Computed values

At the r2SCAN+rVV10 level, Sc$_6$PbB$_{10}$Bi in No. 156 shows a volume of 13 Å³ per atom.

According to DFT (r2SCAN), NaTa$_3$N$_4$ in No. 58 (NM calculation) has a volume of 11 Å³ per atom.

According to DFT (r2SCAN), NaSr$_2$Co$_8$Be$_6$Si$_2$ in No. 123 has a volume of 14 Å³ per atom.

At the r2SCAN+rVV10 level, MgIn$_{10}$Se$_{16}$ in No. 115 shows a volume of 26 Å³ per atom.

In the lab, CuTaN2 (R-3m) shows a volume of 12.38 Å³/atom (293 K, diffraction). According to hybrid DFT (HSE06), CuTaN$_2$ in No. 33 has a volume of 13 Å³ per atom.

At the DFT (r2SCAN) level, Ir$_3$PtZnGa$_3$ in No. 99 shows a volume of 14 Å³ per atom.

According to DFT (r2SCAN), ZnSc$_3$InGa$_4$TiO$_{15}$ in No. 12 has a volume of 12 Å³ per atom.

At the DFT (r2SCAN) level, La$_2$Hf$_3$Nb$_2$N$_7$ in No. 6 shows a volume of 13 Å³ per atom.

According to DFT (r2SCAN), MoFe3B4 in Pm has a volume of 9 Å³ per atom.

According to HSEsol, Mg$_3$Hg$_4$Cd$_8$SnS$_{16}$ in No. 6 has a volume of 25 Å³ per atom.

According to r2SCAN+rVV10, Sr$_3$TeS$_2$ in No. 71 has a volume of 30 Å³ per atom.

According to r2SCAN+D4, Hf$_5$Te$_2$ in No. 139 has a volume of 24 Å³ per atom.

At the DFT (r2SCAN) level, ZnBe$_3$Te$_4$ in No. 215 shows a volume of 24 Å³ per atom.

According to DFT (r2SCAN), olivine-type CaYGaO4 in Pnma has a volume of 14 Å³ per atom.

At the HSE06+D3 level, HgAuTeI in No. 51 shows a volume of 31 Å³ per atom.

At the r2SCAN+rVV10 level, Ba$_9$Ga$_8$C$_{48}$ in No. 187 shows a volume of 15 Å³ per atom.

According to DFT (r2SCAN), PbHg$_2$Sc$_3$Hf$_3$N$_5$ in No. 156 (NM calculation) has a volume of 15 Å³ per atom.

At the DFT (r2SCAN) level, Ni$_9$SiTe$_2$ in No. 99 shows a volume of 14 Å³ per atom.

In experiments on SiSe2 (Ibam), the volume is 28.28 Å³/atom (diffraction). According to optB86b-vdW, SiSe$_2$ in No. 164 has a volume of 22 Å³ per atom.

At the r2SCAN+rVV10 level, Ga$_2$GeSiTe$_2$ in No. 160 shows a volume of 27 Å³ per atom.

According to r2SCAN+rVV10, SrPdSn2O6 in Cmmm has a volume of 13 Å³ per atom.

At the DFT (r2SCAN) level, HfZrOsIn$_2$ in No. 107 shows a volume of 21 Å³ per atom.

At the hybrid DFT (HSE06) level, BaWSe$_4$ in No. 62 shows a volume of 33 Å³ per atom.

At the optB86b-vdW level, PbBi$_2$O$_4$ in No. 166 shows a volume of 20 Å³ per atom.